Calculated properties

According to DFT-r2SCAN, triclinic HgZn2Cd2STe4 in P1, No. 1 (P1 ordering, 67% unlike pairs) has a cell volume per atom of 30.2 Å³/atom. At the DFT-PBEsol level, CuGe4Se3Te2 in I4mm shows a cell volume per atom of 22.1 Å³/atom. At the PET-OMAD-S+D3(BJ) (machine-learned potential) level, monoclinic C2H6Cd in P21/c, No. 14 (at 2 gigapascals) shows a cell volume per atom of 8.3 Å³/atom. In the lab, C2H6Cd (P21/c) at ambient pressure shows a volume of 11.16 Å³/atom (150 K, diffraction). At the DFT-r2SCAN level, rhombohedral SrIn2As2 in R-3m, No. 166 shows a cell volume per atom of 28.6 Å³/atom. According to DFT-r2SCAN, orthorhombic Al5As4Sb in Imm2, No. 44 (biaxially strained by +3.6% in the (001) plane) has a cell volume per atom of 24.9 Å³/atom. According to DFT-PBEsol, orthorhombic NbRuCoPt in Pmmm, No. 47 (biaxially strained by +3% in the (001) plane) has a cell volume per atom of 14.2 Å³/atom. At the r2SCAN+rVV10 level, La2AgPtGa4Al8 in I4/mmm shows a cell volume per atom of 19.0 Å³/atom. According to HSE06+D3, InGaS2 in P3m1 has a cell volume per atom of 24.3 Å³/atom. At the DFT-PBEsol level, ZrCrSb in Pnma (+0.8% uniaxial strain along [010]) shows a cell volume per atom of 18.8 Å³/atom. At the DFT-r2SCAN level, rhombohedral KLaSe2 in R-3m, No. 166 shows a cell volume per atom of 32.4 Å³/atom. At the DFT-r2SCAN level, Ti2MnRh2PdGa2 in P-4m2 shows a cell volume per atom of 13.8 Å³/atom. According to DFT-HSE06, monoclinic Ti5Co2 in C2/c, No. 15 has a cell volume per atom of 15.1 Å³/atom.